Calculated properties

crystal	space group	system	functional	remark	result	measured
N7TaV6	R-3	-	MS2	-	N(E) within ~0.4 eV of EF 0.627 states/eV per atom	-
C3Ge3Si8Sn2	P3m1	-	r2SCAN meta-GGA	-	N(E) within ~0.4 eV of EF 0.165 states/eV per atom	-
Al6AsN5	Cm	-	PBEsol+D3	-	N(E) within ~0.4 eV of EF 0.026 states/eV per atom	-
C3Hf3Mo2N3W	P31m	-1% isotropic strain within the (0001) plane	DFT (PBEsol)	-	N(E) within ~0.4 eV of EF 0.355 states/eV per atom; strain energy per atom 5.077 meV/atom; avg. in-plane stress (+ = tension) -7.346 GPa	-
Co5Ir5Ru2	P3m1	-	DFT (PBEsol)	-	N(E) within ~0.4 eV of EF 1.179 states/eV per atom; spin polarization near the Fermi level -1.60 %; max. atomic spin moment ms 1.604 μ_B	-
Mo3ReS7Te	Cm	biaxially strained by +2.25% in the (100) plane, cell otherwise fixed	revTPSS	-	N(E) within ~0.4 eV of EF 0.253 states/eV per atom	-
PdCrO2	C2/m	-	DFT (PBE)	-	N(E) within ~0.4 eV of EF 0.327 states/eV per atom; max. atomic spin moment ms 2.518 μ_B	PdCrO2 (R-3m): ordered moment = 2.2 μB (for Cr, at 2 K, by neutron diffraction, on a single crystal)
Co6LiP4	P-6m2	biaxially strained by +4.5% in the (10-10) plane, cell otherwise fixed	DFT (PBEsol)	-	N(E) within ~0.4 eV of EF 0.691 states/eV per atom	-
cubic rhenium(VI) oxide	-	R-3c symmetry prior to optimization	DFT-LDA	doubtful	N(E) within ~0.4 eV of EF 0.215 states/eV per atom	-
tungsten mononitride	P63mc	uniaxial strain ∥ [0001]: -1%	DFT-LDA	-	N(E) within ~0.4 eV of EF 0.377 states/eV per atom	-
C3Ta2Zr	C2/m	Immm-type ordering	DFT (PBE)	-	N(E) within ~0.4 eV of EF 0.292 states/eV per atom	-
HfTi4Se10	P-3m1	-1.2% biaxial strain in the (0001) plane	optB88-vdW	-	N(E) within ~0.4 eV of EF 0.273 states/eV per atom; strain energy per atom 2.738 meV/atom; avg. in-plane stress (+ = tension) -1.612 GPa	-
IrO2	Pa-3	-1% biaxial strain in the (111) plane	DFT (PBE)	doubtful	N(E) within ~0.4 eV of EF 0.607 states/eV per atom	-
AsB3Ga3N5	P3m1	-	revPBE	doubtful	N(E) within ~0.4 eV of EF 0.108 states/eV per atom	-
CHf6N5	P-3m1	-	DFT (PBEsol)	-	N(E) within ~0.4 eV of EF 0.279 states/eV per atom	-
goethite (FeHO2)	-	NSP calculation	DFT (PBE)	-	N(E) within ~0.4 eV of EF 0.748 states/eV per atom	-
tetragonal spinel O4V2Zn	-	uniaxial strain ∥ [110]: +2.4%	DFT (PBE)	-	N(E) within ~0.4 eV of EF 0.646 states/eV per atom; max. atomic spin moment ms 1.337 μ_B; strain energy per atom 2.560 meV/atom; longitudinal stress in uniaxial tension (+) or compression (−) 3.433 GPa	unstrained O4V2Zn (I41/amd): ordered moment = 0.65 μB (for V, 1.8 K, neutron powder diffraction)
Al3Ga3N5P	Cm	-	WC	-	N(E) within ~0.4 eV of EF 0.019 states/eV per atom	-
WTi3O8	C222	-	DFT-LDA	doubtful	N(E) within ~0.4 eV of EF 0.553 states/eV per atom; spin polarization near the Fermi level 30.31 %	-
ordered Zr0.25Ti0.75Si2	Amm2	uniaxial strain ∥ [010]: +0.8%	r2SCAN meta-GGA	-	N(E) within ~0.4 eV of EF 0.269 states/eV per atom; strain energy per atom 0.613 meV/atom; longitudinal stress in uniaxial tension (+) or compression (−) 1.837 GPa	-
FePtPd6	Cmcm	-	DFT (PBEsol)	-	N(E) within ~0.4 eV of EF 1.171 states/eV per atom; spin polarization near the Fermi level -25.29 %; max. atomic spin moment ms 3.288 μ_B	-
AuInTe2	P-6m2	on the lattice of AuGaTe2	PBE+D3(BJ)	doubtful: the cells may differ in a second way, such as a distortion that only some of them made, so their differences needn't come from the stated change	N(E) within ~0.4 eV of EF 0.428 states/eV per atom	-
Ti2VCN2	C2/m	Immm order	DFT (PBE)	-	N(E) within ~0.4 eV of EF 0.474 states/eV per atom	-
Fe3Ni3Se8	C2/m	-4.5% isotropic strain within the (001) plane	optB88-vdW	-	N(E) within ~0.4 eV of EF 0.754 states/eV per atom; spin polarization near the Fermi level -13.68 %; max. atomic spin moment ms 0.751 μ_B	-